DFT results

ordered InTe$_{0.5}$Se$_{0.5}$ (space group R3m) | rev-vdW-DF2 | bulk modulus: 23 GPa
BeCN$_2$ (space group I$\bar{4}$m2), +1% uniaxial strain along [001] | PET-OMat-S (machine-learned potential) | volume: 9.6 Å³ per atom
Pb$_2$Sn$_2$SeS$_2$Te (space group Cm) | LDA (remark: doubtful: the gap is so narrow that the bands may be crossed or inverted) | computed band gap: 0.13 eV
Ba4Mg2PdAuSn4 (space group Imm2) | r2SCAN | density: 5.695 g/cm³ | mean distance to the nearest neighbour: 3.037 Å | lattice constant a: 4.797 Å | lattice constant b: 20.11 Å | lattice constant c: 8.318 Å | mean distance from the Pd site to its 3 nearest neighbours: 2.720 Å
discandium carbide (space group P$\bar{3}$m1), +1% biaxial strain in the (0001) plane | r²SCAN+D3(BJ)-ATM | volume: 18.1 Å³ per atom
LiBa2RuO6 (space group Fm-3m) | r2SCAN (remark: doubtful) | resistivity at 300 K: 55.6 μΩ cm
Pb$_6$S$_5$Te (space group C2/m) | PET-OMAD-S (machine-learned potential) (remark: without LO-TO splitting) | top optical phonon: 204 cm⁻¹
paramontroseite vanadium dioxide (space group Pnma), +2.4% biaxial strain in the (010) plane | r2SCAN | lowest optical phonon at the zone centre (negative if imaginary): 58.30 cm⁻¹
beryllium telluride (space group F$\bar{4}$3m), +1% uniaxial strain along [001], other dimensions held | SCAN | computed smallest direct gap: 3.982 eV [experiment: unstrained BeTe (zinc blende, F-43m): smallest direct gap = 4.1 eV (300 K, optical reflection)]
Cu2TlAlSeS3 (space group P1) | HSE06 | hole mass (harmonic mean over directions): 0.394 m_e | energy of mixing from Cu2TlAlSe4 and Cu2TlAlS4 in the I-4 structure: 3.438 meV/atom
W$_2$CuPd$_3$ (space group Pmm2) | PBEsol | computed band gap: 0.00 eV
Cd2BeSeTe2 (space group Imm2) | r2SCAN (remark: without LO-TO splitting) | top optical phonon: 434 cm⁻¹
Hf2Ge (space group I4/mcm), -0.5% uniaxial strain along [110] | PBEsol | computed band gap: 0.00 eV [experiment: unstrained Hf2Ge (I4/mcm): band gap = 0 eV (metallic, no gap)]
zinc blende beryllium sulphide, -0.75% biaxial strain in the (110) plane | PBEsol | energy relative to the unstrained cell: 1.281 meV/atom | mean in-plane stress, positive in tension: -1.687 GPa
YSbOS2 (space group P4/nmm), on the lattice of BiSbOS2 | r²SCAN+D3(BJ) (remark: without LO-TO splitting) | top optical phonon: 537 cm⁻¹
YBi$_3$Se$_4$F$_4$ (space group P3m1) | HSE06+D3(BJ) | mean electron mass: 0.41 electron masses
strontium gallate (space group P2$_1$/m) | r2SCAN (remark: without LO-TO splitting) | top optical phonon: 626 cm⁻¹
cubic cadmium selenide (space group F$\bar{4}$3m) | Stillinger-Weber (force field) | volume: 27.7 Å³ per atom [experiment: CdSe (P63mc): volume = 28.05 Å³/atom (diffraction)]
B2AsSb (space group R3m), +2.4% biaxial strain in the (0001) plane, other dimensions held | TM | energy relative to the unstrained cell: 16.77 meV/atom | mean in-plane stress, positive in tension: 6.835 GPa
BaScGeF (space group P4/nmm) | PBEsol | volume: 24.4 Å³ per atom
hexagonal molybdenum ditelluride | PBEsol+DMFT | largest lasting moment of a d shell in the paramagnet: 0.057 μB | largest instantaneous moment of a d shell: 1.786 μB
NbRuCu4 (space group F-43m) | MACE-MPA-0 (machine-learned potential) (remark: without LO-TO splitting) | top optical phonon: 312 cm⁻¹
TiW$_4$ (space group P$\bar{1}$) | HSE06 | computed band gap: 0.00 eV
Ga$_6$P$_2$AsSb$_3$ (space group P3m1) | GAM | shear modulus (Hill average): 35.22 GPa | Young's modulus (Hill average): 85.16 GPa | elastic constant C11: 98.51 GPa | elastic constant C12: 25.20 GPa | elastic constant C13: 19.93 GPa | elastic constant C33: 112.2 GPa
PtNiGe$_2$Si$_2$ (space group R$\bar{3}$m) | HISS | computed band gap: 0.00 eV
Au2AgGa (space group I4/mmm), on the lattice of Pt2AgGa | LDA (remark: doubtful) | mean Fermi velocity: 11.43 10⁵ m/s
CuCo5 (space group P-62m) | PET-OMat-S (machine-learned potential) | bulk modulus: 178 GPa
SrScSn (space group P4/nmm) | GAM (remark: doubtful: it relaxed to a cell whose proportions differ from the given one's by over 8%) | volume: 32.8 Å³ per atom
HfPdAgCd (space group F$\bar{4}$3m) | LDA | density of states within about 0.2 eV of the Fermi level: 0.658 states/eV per atom | mean Fermi velocity: 4.628 10⁵ m/s
Mo$_3$TeS$_2$Se$_3$ (space group Cm) | r²SCAN+rVV10 | volume: 20.7 Å³ per atom
KNa$_2$Au$_3$SbAs (space group R3m) | SG4 | energy of formation: -0.34 eV per atom
MgY$_2$Ag (space group Fm$\bar{3}$m) | PBEsol (remark: without LO-TO splitting) | top optical phonon: 232 cm⁻¹